DFT results

[r²SCAN] PaO in Pm-3m: D_calc = 11.79 g/cm^3, atomisation energy per atom = 7.12 eV atom⁻¹, DOS at the Fermi level = 0.838 per eV per atom; vs lab value: PaO (Fm-3m): density 13.43 g/cm³
[r²SCAN] Na5LiSn2 in No. 122: computed VBM–CBM gap = 0.0 eV
[isotropic Eliashberg theory in PBEsol] beta1-NiZn: T_c (isotropic Migdal–Eliashberg) = 0.0 K
[r2SCAN, at 300 K with vibrations] barium hexafluorogermanate in No. 166: vibrationally corrected r²SCAN volume at 300 K = 14.12 A^3/atom; vs lab value: volume 13.63 Å³/atom (diffraction)
[the Bethe-Salpeter equation (on r2SCAN's bands)] NbOBr3 in Imm2: BSE-calculated electron–hole binding energy of the lowest-lying spin-singlet exciton = 1.039 eV, E(first bright exciton) − E(S_1) = 208 meV, total oscillator strength f_tot of the first bright exciton = 0.61 per nm³, oscillator strength of the first bright exciton along its strongest polarization direction = 1.8 per nm³, singlet–triplet exchange splitting of the lowest exciton = 450.9 meV
[r2SCAN+rVV10] K3Be4(P3O10)(PO4)2 in No. 5: E_f = -2.7 eV atom⁻¹
[GGA-PBEsol] YB3O6 in C2 (remark: without LO-TO splitting): highest-frequency Γ mode without LO–TO splitting = 1482 cm^-1
[r²SCAN] Ag2ThF6 in No. 189: magnetic moment = 0.0 μ_B/atom